| Formula | Symmetry | Case | Functional | Remark | Result | observed |
|---|---|---|---|---|---|---|
| trirutile TiLi2F6 | - | (001) face, 18.1 Å thick film | r2SCAN meta-GGA | - | mean nearest-neighbour (NN) spacing 1.891 Å; vertical distance between the film's topmost and bottommost nuclei 16.01 Å; shortest interatomic distance d_min 1.855 Å | - |
| chalcopyrite AlAgTe2 | - | - | WC | - | conduction-band effective mass 0.09 m₀ | - |
| trigonal ordered Sn0.125Ge0.75Si0.125 | P3m1 | substitutional Ga on the Sn site (GaSn), 1 of 4 replaced | GGA-PBEsol | - | energy of substitution -0.4 eV | - |
| cubic GaAl6BP8 | F-43m | - | GGA-PBE | doubtful: it includes the strain energy of another functional's geometry | mixing enthalpy with respect to P-43m Al3GaP4 and P-43m Al3BP4 22.87 meV/atom | - |
| BaTe | - | film, in (110) orientation,, roughly 10 angstroms thick | revTPSS | - | electron affinity (EA) 2.4 eV | - |
| tetragonal ordered Cd0.5Zn0.5Te | I-42d | - | GGA-PBEsol | - | volume 31 Å³/atom | - |
| wurtzite BN | - | (11-20) face, 10.2 Å thick film | HSE06@PBE | - | theoretical direct gap Eg,dir 5.801 eV | BN (hexagonal (h-BN), P63/mmc): smallest direct gap 6.45 eV (film, doped, 300 K, photocurrent excitation spectroscopy) |
| orthorhombic ordered Ga0.2Al0.8P | Imm2 | (100) face, 7.7 Å thick film | HSE06@PBE | - | electron affinity (EA) 4.1 eV | - |
| 6H-ZnS | - | (10-10) face, 11.1 Å thick film | PBE0@PBE | - | theoretical direct gap Eg,dir 2.754 eV | bulk ZnS (6H, P63mc): band gap 3.84 eV |
| trigonal ordered Ga0.5Al0.5Sb | P3m1 | (11-20) face, 8.7 Å thick film | GGA-PBEsol | - | E_surf 0.5 J m⁻² | - |
| monoclinic Pt3Ge | C2/m | (010) face, 11.7 Å thick film | GGA-PBE | - | density of states N(E) averaged over approximately EF ± 0.2 eV 0.615 states/eV per atom | - |
| trigonal Ni2Pd | P-3m1 | neutral Pd-site vacancy (VPd), Ni-rich case, periodic cell with 27 atoms | GGA-PBEsol | - | energy of formation 1.6 eV | - |